DFT results

AlB2P3 (I-4m2, No. 119)
functional: RPBE
hole effective mass (harmonic mean over directions): 0.325 m0

In4P2AsSb (Pm)
functional: PBEsol
heat of formation: -0.13 eV/atom

L11 NiCu (R-3m, No. 166), (11-20) slab, 7.4 Å thick film
functional: EAM (force field)
surface energy γ: 1.86 J/m^2

Ti8C5 (R-3m, No. 166), neutral C monovacancy (site 1 of 3), 26-atom supercell, C-rich conditions
functional: PBEsol
E_form: 2.91 eV

ZrTaC2 (P4/mmm, No. 123)
functional: PBE
near-Fermi-level density of states (DOS, window half-width ≈ 0.4 eV): 0.262 states/eV per atom

Ge8S2Se5Te (Pm)
functional: PBE
remark: doubtful: it includes the strain energy of another functional's geometry
heat of formation: -0.21 eV/atom

PdNiGe (P4/nmm, No. 129), neutral Pd on the Ge site, 24-site supercell, all Δμ = 0 relative to the elemental phases
functional: r2SCAN+rVV10
E_form: 2.34 eV

alpha-quartz silicon(IV) oxide (P3121, No. 152), (0001) slab, 5.5 Å thick film
functional: HSE06@PBE
calculated min. direct gap: 5.309 eV
observed: bulk SiO2 (P42/mnm): optical gap 8.75 eV (single crystal, 290 K, optical absorption threshold)